According to HSEsol, BaCu2S2 (I4/mmm) has a magnetization M of 0.00 μB per atom.

At the PBEsol level, orthorhombic AuGe6Tb2 (Amm2, No. 38) (remark: 4f moments left out) shows a magnetization M of 0.00 μB per atom.

According to r2SCAN, monoclinic NaOH (P21/m) has a volume of 10.2 Å³/atom. As measured, it has a volume of 10.98 Å³/atom (diffraction).

According to r2SCAN, trigonal CsMn2Sb2 (P-3m1, No. 164) has a shear modulus of elasticity of 9 GPa and an elastic modulus of 26 GPa.

According to r2SCANh, rhombohedral ordered Mg0.5Cd0.5O (R-3m, No. 166) has a magnetization M of 0.00 μB per atom.

At the r2SCAN level, tetragonal Ga4MgMn2 (P4/mbm, No. 127) (remark: the magnetic order is undecided) shows a magnetization M of 0.00 μB per atom.

According to PBE against the same mixture, monoclinic CaNi3O6 (C2/m, No. 12) (compare: mixture) has a PBE decomposition energy E_d (compound minus competing-phase mixture) of -13 meV atom⁻¹.

At the r2SCAN+U level, orthorhombic CrNaO4P (Fdd2, No. 43) shows a calculated band gap E_g of 2.70 eV.

At the r2SCAN level, Ru2SiSe4 (Fd-3m) shows a compression modulus of 87 GPa.

According to r2SCAN, inverse Heusler Fe2CoSi (F-43m) has a volumetric mass density of 7.65 g/cm³, an energy relative to competing phases of 8 meV atom⁻¹, a cohesion energy of 5.00 eV per atom and a DOS at the Fermi level of 0.56 per eV per atom.

At the PBE level, hexagonal Au3LiSn4 (P63mc, No. 186) shows a volume of 23.8 Å³/atom. When it is measured, the volume is 22.36 Å³/atom (diffraction).

According to r2SCAN+rVV10, monoclinic AlCsTe2 (C2/c, No. 15) has a magnetization M of 0.00 μB per atom.

According to r2SCAN, LiMg2MnH6 (P-3m1) has an E_form of -0.25 eV per atom.

According to r2SCAN, SrCuSF (P4/nmm) has a calculated direct band gap of 2.04 eV. Experimentally, it has a band gap of 3.1 eV.

According to HSE06, trigonal Cs3I9Sn2 (P3m1, No. 156) has a calculated direct band gap of 0.40 eV.

At the rev-vdW-DF2 level, tetragonal MoSeTa (P4/nmm, No. 129) shows a volume of 18.3 Å³/atom.

At the r2SCAN+rVV10 level, CsEuBr2Cl (Pnma) shows a compression modulus of 22 GPa.

At the r2SCAN level, monoclinic F5RuSr (C2/c, No. 15) shows a largest atomic magnetic moment of 0.63 μ_B and a μ_0M_s of 0.10 T.

At the r2SCAN+D4 level, Li2Pt(OH)6 (P-3) shows a magnetization M of 0.00 μB per atom.

According to r2SCAN, YMoB4 (Pbam) has a magnetization M of 0.00 μB per atom.

At the PBE level, rocksalt FRb (Fm-3m, No. 225) shows a volumetric mass density of 3.66 g/cm³, an energy relative to competing phases of -1293 meV atom⁻¹ and a cohesion energy of 3.62 eV per atom. Experiment gives it a density of 3.86 g/cm³ (halite type) and a cohesive energy of 171 kcal/mol.

According to PBE, tetragonal Au2Y (I4/mmm, No. 139) has a volumetric mass density of 12.57 g/cm³, an energy relative to competing phases of -75 meV atom⁻¹, a cohesion energy of 4.30 eV per atom and a DOS at the Fermi level of 0.38 per eV per atom.

At the r2SCAN+rVV10 level, monoclinic F7Mn2 (P21/m, No. 11) shows an E_form of -2.68 eV per atom.

At the PBE level, tetragonal Fe5Si2Ti (I41/amd, No. 141) shows a volume of 11.2 Å³/atom.

At the r2SCAN+rVV10 level, cubic InNNi3 (Pm-3m, No. 221) shows an E_form of -0.17 eV per atom.

According to r2SCAN+D4, C2H6SBr4 (P21/m) has a magnetization M of 0.00 μB per atom.

At the r2SCAN level, Co3C (Pnma) shows a volume of 9.0 Å³/atom.

According to the RPA on the volume (on PBEsol's orbitals), tetragonal BeLi6O4 (P42/nmc, No. 137) has a RPA atomic volume of 7.84 Å³/atom.

According to r2SCAN+rVV10, monoclinic MoO3 (Pm, No. 6) has a magnetization M of 0.00 μB per atom.

According to r2SCAN, rhombohedral H8Zr7 (R-3m, No. 166) has a volumetric mass density of 5.86 g/cm³, a cohesion energy of 4.37 eV per atom and a DOS at the Fermi level of 0.465 per eV per atom.

At the r2SCAN+U level, rhombohedral CoFe2O6Tc (R3, No. 146) shows a magnetization M of 0.40 μB per atom.

According to r2SCAN, orthorhombic IrMn2Ni (Pmmm, No. 47) has a volume of 12.8 Å³/atom.